First-principles data

| Compound | Space group | Case | Functional | Remark | Result | measured |
|---|---|---|---|---|---|---|
| NaOsO3 | Pnma | - | RPBE | - | V/N 11.4 A^3/atom | - |
| CdI2-type VCl2 | P-3m1 | - | r2SCAN+U+rVV10 | in its own antiferromagnetic order | magnetization M 0.00 μB/atom | - |
| rhombohedral S | R-3 | - | revPBE | it relaxed far from the starting structure | V/N 61.6 A^3/atom | volume = 23.56 Å³/atom (183 K, diffraction) |
| Ce3Pd3Bi4 | I-43d | - | r2SCAN+D3 | - | magnetization M 0.08 μB/atom | - |
| δ-tantalum(III) nitride | Fm-3m | - | vdW-DF2 | - | ΔH_f -0.70 eV per atom | TaN (phase not stated): formation enthalpy = -251 kJ/mol (single crystal, 298 K) |
| face-centered cubic strontium | - | - | revPBE | - | magnetization M 0.07 μB/atom | - |
| C15 LaRh2 | Fd-3m | - | AM05 | - | lattice constant a 7.569 angstrom | a = 7.64 Å (C15 Cu2Mg type) |
| half-Heusler HoNiSb | - | - | PBE | - | lattice constant a 6.336 angstrom | a = 6.262 Å (powder) |
| cubic diamond (carbon) | - | - | vdW-DF3-opt2 | - | C33 1059 GPa; C44 565 GPa; C66 565 GPa | C44 = 578.3 GPa (diamond, single crystal, isotopically pure 12C (13C fraction 0.0), Brillouin scattering) |
| NaYTe4O10 | P42/nbc | - | BEEF-vdW | - | ΔH_f -1.59 eV per atom | - |
| B20 manganese silicide | - | - | vdW-DF2 | - | ΔH_f -0.12 eV per atom | formation enthalpy = -60 kJ/mol |
| B1 magnesium monoxide | - | - | LAK | - | C33 317 GPa; C44 161 GPa; C66 161 GPa | C44 = 148 GPa (single crystal, 298 K, adiabatic) |
| MgAl2O4 spinel | Fd-3m | - | r2SCAN+rVV10 | the highest polar mode's | TO phonon wavenumber at the Brillouin zone centre 681 1/cm | - |
| K3Ta2AsS11 | Cc | r²SCAN-relaxed geometry | CAM-B3LYP | - | calculated smallest direct band-gap energy E_g,dir 5.68 eV | optical gap = 2.21 eV (powder, electronic absorption spectroscopy) |
| LaV2Al20 | Fd-3m | - | r2SCAN+rVV10 | - | magnetization M 0.00 μB/atom | - |
| cubic SrTiO3 | Pm-3m | - | r2SCAN+D4 | without LO-TO splitting | highest optical phonon frequency at Γ 541 1/cm | highest zone-centre phonon = 546 cm⁻¹ (cubic perovskite, earlier experimental reports) |
| LaCuOSe | P4/nmm | - | HSE06+D3 | - | calculated VBM–CBM gap 2.66 eV | band gap = 2.8 eV (powder, diffuse reflectance absorption edge) |
| pyrite ferrous disulfide | Pa-3 | - | rev-vdW-DF2 | - | longitudinal acoustic velocity (v_L) 8.30 km s⁻¹; S-wave velocity V_S 5.25 km s⁻¹; characteristic Debye temperature Θ 727 K | longitudinal speed of sound = 8.1 km/s (pyrite), transverse speed of sound = 5.18 km/s (pyrite), Debye temperature = 615 K (pyrite, from elastic constants, S2 counted as one unit) |
| magnesiochromite (magnesium chromite) | - | - | HSE06 | - | calculated smallest direct band-gap energy E_g,dir 4.76 eV | MgCr2O4 (Fd-3m): optical gap = 1.95 eV (nanostructure, diffuse reflectance) |
| cobalt monophosphide | Pnma | - | PBE+D3 | - | lattice constant a 5.010 angstrom; lattice constant b 3.227 angstrom; c-axis lattice parameter 5.477 angstrom | a = 5.076, b = 3.281, c = 5.599 Å (diffraction, on the paper's own axes) |
| fluorite europous fluoride | - | - | r2SCAN+D4 | - | V/N 16.2 A^3/atom | volume = 16.23 Å³/atom (diffraction) |
| Heusler Co2FeGa | - | - | RPBE | - | lattice constant a 5.772 angstrom | a = 5.737 Å (L2_1) |
| alpha-manganic oxide | Pbca | - | BLYP | - | ΔH_f -1.78 eV per atom | formation enthalpy = -958 kJ/mol, or -1.99 eV/atom (orthorhombic) |
| trichromium dicarbide | Pnma | - | rVV10 | - | C33 472 GPa; C44 224 GPa; C66 233 GPa | - |